We ran r2SCAN+D3(BJ) on InGaS2 in P63mc (-1.5% biaxial strain in the (0001) plane) and found that its a-axis lattice constant is 3.656 Å, its c-axis length is 16.13 Å, its ρ is 4.423 g/cc, its mean distance to the closest neighbouring atom is 2.413 Å, its shortest S–neighbor distance in the first coordination shell is 2.349 Å and its longest S bond length in the first coordination shell is 2.477 Å.

When NdMn2Si2 in I4/mmm (+2% axial strain in the [001] direction) is calculated with GGA-PBEsol, the volume per atom is 15.8 Å³ per atom. Experimentally, unstrained NdMn2Si2 (I4/mmm) has a volume of 16.98 Å³/atom (diffraction).

We ran HSE06@PBE on BaSrZr2O6 in Amm2 and found that its theoretical bandgap energy is 5.22 eV.

When Sr2ScNbO6 in P4/mmm is calculated with SevenNet-0 (machine-learned potential), the volume per atom is 13.8 Å³ per atom.

We ran r²SCAN on CdHgTe2 in P-4m2 and found that its formation energy is -0.37 eV per atom.

When NaCrSe2 in R-3m (-1.5% axial strain in the [1-100] direction) is calculated with GGA-PBEsol, the c-axis length is 20.31 Å, the ρ is 4.830 g/cc, the mean distance to the closest neighbouring atom is 2.623 Å, the shortest Cr–neighbor distance in the first coordination shell is 2.516 Å, the longest Cr bond length in the first coordination shell is 2.528 Å and the strain averaged over the two transverse directions is 0.420 %. As measured, unstrained NaCrSe2 (NaHF2 type, R-3m) has a = 3.71, c = 20.29 Å (hexagonal axes).

When TaW in Cmmm (+3% axial strain in the [100] direction) is calculated with EAM (force field), the volume per atom is 16.9 Å³ per atom.

We ran GGA-PBEsol on Nb2AsP in Imm2 (+1.6% biaxial strain in the (001) plane, other dimensions held) and found that its mean distance to the closest neighbouring atom is 2.569 Å, its shortest As–neighbor distance in the first coordination shell is 2.619 Å and its longest As bond length in the first coordination shell is 2.627 Å.

We ran HSE06@PBE on Ba2SnS4 in Ama2 and found that its theoretical bandgap energy is 3.39 eV.

We ran RPBE on LiGa in Fd-3m and found that its mean carrier speed at the Fermi energy is 6.381 10⁵ m/s.

When V2WGe6 in C222 is calculated with RPBE, the theoretical bandgap energy is 0.00 eV.

When a two-dimensional structure of AuGaBr4 (constrained to the AgGaBr4 lattice) is calculated with HSE, the theoretical bandgap energy is 1.94 eV.

When WNb2C3 in P-3m1 (at p = 5 GPa) is calculated with GGA-PBE, the a-axis lattice constant is 3.129 Å, the c-axis length is 7.657 Å, the ρ is 10.37 g/cc, the mean distance to the closest neighbouring atom is 2.202 Å, the shortest Nb–neighbor distance in the first coordination shell is 2.219 Å and the longest Nb bond length in the first coordination shell is 2.233 Å.

We ran HSE on a two-dimensional structure of boron antimonide (biaxially strained in plane by +1.2%) and found that its conduction band minimum below the vacuum level is 4.19 eV.

When Al3PAs2 in I-4m2 is calculated with r²SCAN, the volume per atom is 22.1 Å³ per atom.

When Ba3BPO3 in P63/mmc is calculated with GGA-PBEsol, the minimum optical phonon frequency ω_min at the Γ point (imaginary modes negative) is 47.15 cm⁻¹, the ⟨ε∞⟩ is 5.261 and the polarization-averaged long-wavelength refractive index is 2.294.

When CaGa2Al2 in Imm2 is calculated with GGA-PBEsol, the density of states within about 0.2 eV of the Fermi energy is 0.267 states/eV per atom.

When PdPtP in P-62m is calculated with TPSS, the density of states within about 0.2 eV of the Fermi energy is 0.604 states/eV per atom.

When PbHg3SeTe3 in P4/mmm (at p = 6 GPa) is calculated with GGA-PBEsol, the volume per atom is 25.3 Å³ per atom.

When RuNiSi4 in R-3m is calculated with GGA-PBE, the formation energy is -0.30 eV per atom.

When RuCuAl in Fmmm (+1.6% axial strain in the [001] direction) is calculated with GGA-PBEsol, the volume per atom is 13.3 Å³ per atom.

When SnGeSiO6 in P2 is calculated with r²SCAN, the electron band mass is 0.50 mₑ.

When Ga2NSb in P-4m2 is calculated with SevenNet-l3i5 (machine-learned potential) (remark: doubtful: it relaxed to a cell whose proportions differ from the given one's by over 8%), the volume per atom is 18.8 Å³ per atom.

When InAl2P3 in I-4m2 (constrained to the InAl2As3 lattice) is calculated with GGA-PBEsol, the theoretical minimum direct band gap is 1.322 eV.